| Formula | Symmetry | Case | Theory | Remark | Highest optical phonon frequency at Γ [cm^-1] | observed |
|---|---|---|---|---|---|---|
| sulphur dioxide (SO2) | Aea2 | under 1 GPa pressure | HSE06+D3 | without LO-TO splitting | 1348 | SO2 (Aea2) at ambient pressure: highest zone-centre phonon 1322 cm⁻¹ (infrared absorption) |